{"compound": "Cd2ZnSe3", "space_group": "P3m1", "measured": "Cd2ZnSe3 (alloy, P63mc): band gap = 1.99 eV (295 K, photoluminescence)", "method": "DFT-HSE06", "computed Eg [eV]": 1.58}
{"compound": "Hg3ZnSe2STe", "space_group": "Cm", "method": "DFT-HSE06", "computed Eg [eV]": 0.43}